{"compound": "Ga₂Si₂O₇", "space_group": "C2/m", "system": "uniaxial strain ε = -2.4% along [001]", "method": "GGA-PBEsol", "calculated band gap [eV]": 3.66}
{"compound": "Sr₂BiSbO₄BrCl", "space_group": "Pm", "system": "pressurized to 8 GPa", "method": "GGA-PBEsol", "volume [Å³/atom]": 18.7}
{"compound": "Rh₂Pd₃", "space_group": "R-3m", "system": "pressurized to 4 GPa", "method": "WC", "density of states within about 0.2 eV of the Fermi level [states/eV per atom]": 1.720}
{"compound": "CaCu2In2S5", "space_group": "P1", "method": "r²SCAN", "density [g/cm³]": 4.033, "mean distance to the nearest neighbour [Å]": 2.392, "lattice constant a [Å]": 6.787, "lattice constant b [Å]": 6.801, "lattice constant c [Å]": 10.88, "mean distance from the Ca site to its 4 nearest neighbours [Å]": 2.715}
{"compound": "SrP₂PtO₆", "space_group": "R-3m", "method": "GGA-PBEsol", "onset of strong absorption (10 per μm) [eV]": 4.032}
{"compound": "Ag₄SiGeS₆", "space_group": "Cm", "system": "pressurized to 4 GPa", "method": "GGA-PBEsol", "calculated band gap [eV]": 0.69}
{"compound": "Zr2MnIn", "space_group": "P4/mmm", "method": "GGA-PBEsol", "lowest optical phonon at the zone centre (negative if imaginary) [cm⁻¹]": 88.21}
{"compound": "HfZr2S6", "space_group": "P-31m", "method": "r2SCAN+D3(BJ)", "bulk modulus [GPa]": 39}
{"compound": "Fe₃Ge₂", "space_group": "R-3m", "system": "120° magnetically ordered state", "method": "LDA", "calculated band gap [eV]": 0.00}
{"compound": "2H-tin disulfide", "system": "shear strain of +2.4% between the [1-100] and [11-20] directions", "method": "r2SCAN+D3(BJ)", "hole mass (harmonic mean over directions) [m_e]": 1.176, "energy relative to the unstrained cell [meV/atom]": 2.075, "shear stress [GPa]": 1.206}
{"compound": "GdSbO₄", "space_group": "P2/c", "method": "GGA-PBEsol", "volume [Å³/atom]": 12.8}
{"compound": "SrTi₃O₇", "space_group": "P2₁/m", "system": "uniaxial strain ε = -1% along [100]", "method": "rigid-ion Morse (force field)", "energy relative to the unstrained cell [meV/atom]": 0.530, "uniaxial stress, positive in tension [GPa]": -1.331}
{"compound": "MnGe₄Se₅", "space_group": "Immm", "method": "SevenNet-l3i5 (machine-learned potential)", "remark": "without LO-TO splitting", "highest zone-center phonon [cm-1]": 180}
{"compound": "ScGaO3", "space_group": "R-3c", "method": "PBEsol+SOC", "calculated band gap [eV]": 3.82}
{"compound": "V₅Cu", "space_group": "P4/mmm", "method": "GGA-PBEsol", "remark": "without LO-TO splitting", "highest zone-center phonon [cm-1]": 285}
{"compound": "phosphorus (P)", "space_group": "P2/m", "method": "rVV10", "shear modulus (Hill average) [GPa]": 19.09, "Young's modulus (Hill average) [GPa]": 48.00, "Poisson's ratio (Hill average)": 0.257, "experiment": "P (white, I-43m): shear modulus = 1.77 GPa, Young's modulus = 4.61 GPa, Poisson's ratio = 0.335"}
{"compound": "LuBiO₂", "space_group": "R-3m", "system": "uniaxial strain ε = +1.5% along [0001]", "method": "r²SCAN", "volume [Å³/atom]": 17.8}
{"compound": "In₄SnSb₂Se", "space_group": "Fmm2", "method": "r²SCAN", "volume [Å³/atom]": 34.2}
{"compound": "TiAuAl", "space_group": "P6₃/mmc", "system": "+0.75% biaxial strain parallel to (10-10)", "method": "r²SCAN", "volume [Å³/atom]": 16.4}
{"compound": "La₃O₄At", "space_group": "P4/mmm", "method": "GGA-PBEsol", "remark": "doubtful", "hole mass (harmonic mean over directions) [m_e]": 2.282}
{"compound": "CrSn3", "space_group": "I4/mmm", "method": "HSE", "magnetic moment [μB/atom]": 1.08}
{"compound": "ZrPd2Si3", "space_group": "I4/mmm", "method": "SevenNet-l3i5 (machine-learned potential)", "volume [Å³/atom]": 16.6}
{"compound": "CsCl-type cobalt monosilicide", "space_group": "Pm-3m", "system": "magnetic ordering: ferromagnetic", "method": "GGA-PBEsol", "density of states within about 0.4 eV of the Fermi level [states/eV per atom]": 0.690, "spin polarisation near the Fermi level [%]": -37.54, "largest spin moment on one atom [μB]": 0.521}
{"compound": "Ti2Ni3", "space_group": "Cmcm", "method": "vdW-DF", "remark": "doubtful: it includes the strain energy of another functional's geometry", "formation energy [eV/atom]": -0.41}
{"compound": "Sr2ZrPbO6", "space_group": "C2/m", "method": "HSE", "formation energy [eV/atom]": -2.55}
{"compound": "UNi₂", "space_group": "Cmcm", "method": "HSE", "formation energy [eV/atom]": -0.06, "experiment": "UNi2 (P63/mmc): formation enthalpy = -113.7 kJ/mol (295 K, solution calorimetry in liquid aluminium)"}
{"compound": "Hg3Zn5S7Se", "space_group": "P3m1", "method": "PET-MAD-S 1.6 (machine-learned potential)", "formation energy [eV/atom]": -0.67}
{"compound": "SrCo₂O₃", "space_group": "Cmmm", "system": "shear strain of +3.38% between the [001] and [010] directions", "method": "GGA-PBEsol", "density of states within about 0.2 eV of the Fermi level [states/eV per atom]": 0.855, "spin polarisation near the Fermi level [%]": -73.78, "energy relative to the unstrained cell [meV/atom]": 1.108, "shear stress [GPa]": 0.826}
{"compound": "BiTeF", "space_group": "P3m1", "method": "r2SCANh", "calculated smallest direct gap [eV]": 1.829, "median energy of the optical transitions [eV]": 4.186}
{"compound": "TaSn₄S₇Se₃", "space_group": "P3m1", "method": "HSE06+D3(BJ)", "density of states within about 0.4 eV of the Fermi level [states/eV per atom]": 0.119}
{"compound": "K₂SnHfSe₄", "space_group": "Imma", "method": "r²SCAN", "calculated band gap [eV]": 0.60}
{"compound": "MoMn3B4", "space_group": "Pm", "method": "GGA-PBEsol", "volume [Å³/atom]": 8.7}